RhLaO$_3$ [Pnma, No. 62] / r2SCAN+rVV10 / ΔE$_f$: -2.4 eV per atom
NaCl-type SrTe / rVV10 / ΔE$_f$: -1.8 eV per atom
rhombohedral BiI$_3$ / optB86b-vdW / ΔE$_f$: -0.4 eV per atom [experiment: formation enthalpy = -150 kJ/mol (at 298 K)]
KFeO2 [Pbca] / RPBE / ΔE$_f$: -1.4 eV per atom [experiment: formation enthalpy = -691 kJ/mol (298 K, thermochemical tables)]
WOCl$_4$ [I4, No. 79] / MS2 / ΔE$_f$: -1.2 eV per atom [experiment: formation enthalpy = -671 kJ/mol (298 K)]
ZnGdCsTe$_3$ [Cmcm, No. 63] / DFT-PBEsol / ΔE$_f$: -1.1 eV per atom
Ga$_2$Ru [Fddd, No. 70] / r2SCAN+rVV10 / ΔE$_f$: -0.5 eV per atom [experiment: formation enthalpy = -123 kJ/mol (give or take 0.017, by direct synthesis calorimetry)]
skutterudite CoSb$_3$ / revPBE / ΔE$_f$: -0.2 eV per atom [experiment: formation enthalpy = -67 kJ/mol (skutterudite)]
Li3Al2 [R-3m] / HSEsol / ΔE$_f$: -0.2 eV per atom
Heusler GaFeCo$_2$ / HSE06+D3 / ΔE$_f$: -0.3 eV per atom [experiment: formation enthalpy = -0.267 eV per atom (give or take 0.027, at 298 K, by direct synthesis calorimetry)]
XA-type CoFe$_2$Si / optB88-vdW / ΔE$_f$: -0.3 eV per atom
In$_2$La$_2$BaS$_7$ [Pbam, No. 55] / RPBE / ΔE$_f$: -1.5 eV per atom
Tl2S [R3] / DFT-PBEsol / ΔE$_f$: -0.3 eV per atom [experiment: Tl2S (R-3): formation enthalpy = -97.1 kJ/mol (298 K)]
Lu5Si3 [P63/mcm] / revPBE / ΔE$_f$: -0.7 eV per atom
CuSr$_2$O$_2$Br$_2$ [I4/mmm, No. 139] / DFT-PBE / ΔE$_f$: -1.9 eV per atom
spinel Cr$_2$NiO$_4$ [Fd-3m, No. 227] / PBE+D3 (remark: D3 may have made this false) / ΔE$_f$: -1.6 eV per atom [experiment: formation enthalpy = -1375.7 kJ/mol (cubic, 298 K)]
NiCO$_3$ [R-3c, No. 167] / DFT-PBEsol / ΔE$_f$: -1.2 eV per atom [experiment: formation enthalpy = -664 kJ/mol (298 K)]
In$_2$Zn$_3$S$_6$ [P3m1, No. 156] / DFT-PBEsol / ΔE$_f$: -0.7 eV per atom
OsGe$_2$ [C2/m, No. 12] / PET-MAD (a learned potential that was trained on r2SCAN), at its own relaxed structure and not DFT's / ΔE$_f$: 0.0 eV per atom
chalcopyrite InCuSe$_2$ / RPBE / ΔE$_f$: -0.4 eV per atom [experiment: formation enthalpy = -0.52 eV/atom]
SnTi$_2$C MAX phase / revPBE / ΔE$_f$: -0.7 eV per atom
tetragonal AuCsCl$_3$ perovskite / r2SCAN0 / ΔE$_f$: -1.3 eV per atom
MnP-type IrSi [Pnma, No. 62] / revPBE / ΔE$_f$: -0.7 eV per atom [experiment: formation enthalpy = -128 kJ/mol, or -0.661 eV/atom (298 K)]
tetragonal BaO$_2$ [I4/mmm, No. 139] / HSE06+D3 / ΔE$_f$: -2.1 eV per atom [experiment: formation enthalpy = -151 kcal/mol]
AgInTe2 [I-42d] / SCAN / ΔE$_f$: -0.3 eV per atom [experiment: formation enthalpy = -115.1 kJ/mol, or -0.2982 eV/atom (powder, 298 K, solid-state EMF at 420-489 K)]
cubic NiS$_2$ / DFT (LDA) / ΔE$_f$: -0.4 eV per atom [experiment: formation enthalpy = -131.38 kJ/mol (298 K)]
1:2 ordered perovskite Ta$_2$MgBa$_3$O$_9$ / revPBE / ΔE$_f$: -2.8 eV per atom
La3Te4 [I-43d] / AM05 / ΔE$_f$: -1.6 eV per atom
ScSI [Pmmn] / PBE+D3 / ΔE$_f$: -1.7 eV per atom
α-USi$_2$ / revPBE / ΔE$_f$: -0.3 eV per atom [experiment: formation enthalpy = -128.1 kJ/mol (tellurium reaction calorimetry)]
R-phase FeBiO$_3$ / DFT-r2SCAN / ΔE$_f$: -1.5 eV per atom
kotoite (Mg$_3$B$_2$O$_6$) / DFT-HSE06 / ΔE$_f$: -2.8 eV per atom